optB88-vdW predicts that zinc-blende aluminium nitride (-2% uniaxial strain along [110]) has an E(ε) − E(0) of 4.458 meV atom⁻¹ and a uniaxial tensile stress (negative in compression) of -6.846 GPa.

r²SCAN predicts that 1T-palladium ditelluride (+1% uniaxial strain along [11-20]) has an average transverse strain of -0.359 %.

HSE06 predicts that LiGaSiSe4 in I-4, No. 82 has a calculated minimum vertical band gap of 3.755 eV.

GGA-PBEsol predicts that CsRb3Pb4I12 in Pm, No. 6 has a K0 of 14 GPa.

GGA-PBEsol gives NaCP in Cc, No. 9 an average electronic part of the relative permittivity of 4.438 and a static refractive index n(0) averaged over directions of 2.107.

HSE06 gives Sr2BeAs2 in Cmc2_1, No. 36 (remark: doubtful) a calculated electronic band gap of 0.28 eV.

MN15 gives Sc2InAlN4 in Pm, No. 6 a calculated minimum vertical band gap of 4.667 eV.

GGA-PBEsol gives Cu2HgSnSSe3 in Cm, No. 8 an average volume per atom of 23.3 Å³ per atom.

LDA+SOC gives AlB2-type yttrium diboride an electronic density of states near the Fermi level (within about 0.4 eV) of 0.352 states/eV per atom.

GGA-PBEsol gives PdRh2Zn in I-4m2, No. 119 an electronic density of states near the Fermi level (within about 0.2 eV) of 1.038 states/eV per atom, an average electron speed at the Fermi level of 2.285 10⁵ m/s, a Voigt–Reuss–Hill shear modulus of 87.38 GPa, a polycrystalline Young's modulus (Hill) of 231.9 GPa, a C11 of 296.7 GPa and a C12 of 194.0 GPa.

r²SCAN predicts that SiGe7 in P-4m2, No. 115 (-2% uniaxial strain along [110]) has an average volume per atom of 22.2 Å³ per atom.

G0W0+BSE predicts that montroydite (HgO) in Pnma has a binding energy Eb of the lowest-energy direct exciton of 0.549 eV.

r²SCAN predicts that MoNiCu2 in P4mm, No. 99 (remark: doubtful: the average over energy may be far from the value at the Fermi level itself, and can even change the other way) has an electronic density of states near the Fermi level (within about 0.2 eV) of 0.663 states/eV per atom.

AM05 gives Nb3Al5 in Fmm2, No. 42 a calculated electronic band gap of 0.00 eV.

r²SCAN predicts that In2NAs in P3m1, No. 156 has a lowest zone-center optical phonon frequency (negative if imaginary) of 26.04 cm-1.

mBEEF gives VWRhNi in Pmmm, No. 47 (on the lattice of VWRhPt) a magnetic moment of 0.01 μ_B/atom.

r²SCAN predicts that Zr3TiNb2N6 in C2/m, No. 12 has an electronic density of states near the Fermi level (within about 0.4 eV) of 0.389 states/eV per atom, a highest zone-center phonon frequency of the computed cell of 579.5 cm-1 and a ΔE_mix vs. P4/mmm ZrNbN2 and P4/mmm ZrTiN2 of -13.01 meV atom⁻¹.

HISS+SOC gives V2W in P-3m1, No. 164 an electronic density of states near the Fermi level (within about 0.2 eV) of 0.731 states/eV per atom and an average electron speed at the Fermi level of 4.286 10⁵ m/s.

N12 predicts that Mg2CdZnO4 in R-3m (at 5 GPa) has a calculated minimum vertical band gap of 2.189 eV.

PET-MAD-S 1.6 (machine-learned potential) gives K2TeBr4I2 in I4/m, No. 87 (-3% biaxial strain in the (001) plane) an E(ε) − E(0) of 3.897 meV atom⁻¹ and a mean in-plane normal stress in the tension-positive convention of -0.632 GPa.

GGA-PBEsol predicts that FeCo2AlC in P4/mmm (-2% biaxial strain in the (100) plane) has a calculated electronic band gap of 0.00 eV.

LDA gives Na2GaAlO4 in I-4, No. 82 (remark: without LO-TO splitting) a maximum zone-center phonon frequency (no LO-TO splitting) of 769 cm-1.

Stillinger-Weber (force field) gives Cd3HgSTe3 in R3m an average volume per atom of 31.4 Å³ per atom.

HSE06 predicts that SrPtBi2 in Cmmm has a Debye temperature from elastic wave velocities of 146.9 K. In the lab, SrPtBi2 (orthorhombic LuNiSn2-type, Pnma) shows a Debye temperature of 173 K (ceramic, calorimetric, low-temperature heat capacity).